Simulation summary

With r2SCAN, we obtain for FeNiP2I2 (space group Pm) (at 6 GPa) a V/N of 18.1 Å3/atom.
Measurements on ScN (Fm-3m) find a volume of 11.39 Å³/atom (diffraction). With PBE, we obtain for zinc-blende ScN (space group F4̄3m) a V/N of 14.6 Å3/atom.